First-principles data

r2SCAN predicts that HfTi$_4$MoN$_6$ (space group P4/mmm, #123) has a crystallographic density D$_x$ of 7.607 g cm⁻³, a mean nearest-neighbor separation of 2.097 Å, a unit-cell parameter a of 3.051 Å, a lattice parameter c of 12.90 Å and an average distance from the Mo site to its 6 nearest neighbors of 2.156 Å.
r2SCAN predicts that AuAlSe$_2$ (space group I-42d, #122) has a crystallographic density D$_x$ of 6.547 g cm⁻³, a mean nearest-neighbor separation of 2.458 Å, a unit-cell parameter a of 5.897 Å, a lattice parameter c of 11.14 Å and a mean interatomic distance between gold and its 4 nearest neighbouring atoms of 2.619 Å.
r2SCAN gives ScTiCu$_4$SiAl (space group P4/mmm, #123) a crystallographic density D$_x$ of 6.143 g cm⁻³, a mean nearest-neighbor separation of 2.596 Å, a unit-cell parameter a of 4.217 Å, a lattice parameter c of 6.111 Å and an average distance from the Si site to its 8 nearest neighbors of 2.621 Å.
r2SCAN gives BaPtAu$_4$ (space group Cmmm, #65) a crystallographic density D$_x$ of 14.41 g cm⁻³, a mean nearest-neighbor separation of 2.866 Å, a unit-cell parameter a of 5.809 Å, a unit-cell edge length b of 9.849 Å, a lattice parameter c of 4.513 Å and a mean interatomic distance between platinum and its 6 nearest neighbouring atoms of 2.784 Å.
PBEsol gives Hf3BC3 (space group P4/mmm) a crystallographic density D$_x$ of 11.86 g cm⁻³, a mean nearest-neighbor separation of 1.921 Å, a unit-cell parameter a of 3.263 Å, a lattice parameter c of 7.660 Å and an average distance from the Hf site to its first coordination shell of 2.295 Å.
r2SCAN predicts that Pd$_9$AlSn$_2$ (space group P-3m1, #164) has a crystallographic density D$_x$ of 10.89 g cm⁻³, a mean nearest-neighbor separation of 2.769 Å, a unit-cell parameter a of 5.602 Å, a lattice parameter c of 6.860 Å, a mean interatomic distance between tin and its 12 nearest neighbouring atoms of 2.812 Å and a mean interatomic distance between aluminum and its 12 nearest neighbouring atoms of 2.779 Å.
r2SCAN predicts that Zr5RuAl4 (space group P4/mmm) has a crystallographic density D$_x$ of 5.812 g cm⁻³, a mean nearest-neighbor separation of 2.930 Å, a unit-cell parameter a of 3.086 Å, a lattice parameter c of 19.95 Å and an average distance from the Zr site to its first coordination shell of 3.042 Å.
HSE06 gives Ca$_2$PH (space group P-3m1, #164) a crystallographic density D$_x$ of 1.927 g cm⁻³, a mean nearest-neighbor separation of 2.838 Å, a unit-cell parameter a of 4.044 Å, a lattice parameter c of 6.823 Å and an average distance from the P site to its 6 nearest neighbors of 2.780 Å.
r2SCAN gives TaGe (space group I41/amd) a crystallographic density D$_x$ of 12.76 g cm⁻³, a mean nearest-neighbor separation of 2.734 Å, a unit-cell parameter a of 3.867 Å, a lattice parameter c of 8.826 Å and an average distance from the Ge site to its 12 nearest neighbors of 2.867 Å.
r2SCAN+rVV10 predicts that LiGaTe$_2$ (space group P3m1, #156) has a crystallographic density D$_x$ of 5.509 g cm⁻³, a mean nearest-neighbor separation of 2.758 Å, a unit-cell parameter a of 4.193 Å, a lattice parameter c of 13.14 Å and an average distance from the Li site to its 4 nearest neighbors of 2.696 Å.
In experiments on RhSi (P21/c), a = 4.589, b = 4.573, c = 5.524 Å (powder, on the paper's own axes). In experiments on RhSi (B20, P213), the density is 8.3 g/cm³. r2SCAN predicts that RhSi (space group P2$_1$/c, #14) has a crystallographic density D$_x$ of 8.244 g cm⁻³, a mean nearest-neighbor separation of 2.403 Å, a unit-cell parameter a of 4.563 Å, a unit-cell edge length b of 4.567 Å, a lattice parameter c of 5.585 Å and an interaxial angle β in the conventional cell of 114.9 degrees.
HSE06 predicts that FeNbO$_4$ (space group Pnc2, #30) (remark: not the ground state) has a crystallographic density D$_x$ of 5.414 g cm⁻³, a mean nearest-neighbor separation of 1.915 Å, a unit-cell parameter a of 4.967 Å, a unit-cell edge length b of 4.672 Å, a lattice parameter c of 5.624 Å and an average distance from the Fe site to its 6 nearest neighbors of 2.032 Å.
r2SCAN gives ordered Ga$_{0.5}$Al$_{0.5}$P$_{0.75}$As$_{0.25}$ (space group P3m1, #156) a crystallographic density D$_x$ of 3.570 g cm⁻³, a mean nearest-neighbor separation of 2.380 Å, a unit-cell parameter a of 3.891 Å, a lattice parameter c of 12.82 Å and an average distance from the As site to its 4 nearest neighbors of 2.428 Å.
PBEsol gives TiAu2Al (space group Fm-3m) a crystallographic density D$_x$ of 12.02 g cm⁻³, a mean nearest-neighbor separation of 2.760 Å, a unit-cell parameter a of 6.375 Å and an average distance from the Al site to its 8 nearest neighbors of 2.760 Å.
r2SCAN predicts that ordered MoSi$_{0.5}$Ge$_{0.5}$ (space group Pmmm, #47) has a crystallographic density D$_x$ of 8.175 g cm⁻³, a mean nearest-neighbor separation of 2.555 Å, a unit-cell parameter a of 3.285 Å, a unit-cell edge length b of 3.915 Å, a lattice parameter c of 4.621 Å and an average distance from the Mo site to its 12 nearest neighbors of 2.806 Å.
r2SCAN+D3(BJ) predicts that LuGaTe$_3$ (space group Cmc2$_1$, #36) has a crystallographic density D$_x$ of 6.333 g cm⁻³, a mean nearest-neighbor separation of 2.690 Å, a unit-cell parameter a of 4.217 Å, a unit-cell edge length b of 22.30 Å, a lattice parameter c of 6.999 Å and an average distance from the Lu site to its 6 nearest neighbors of 3.006 Å.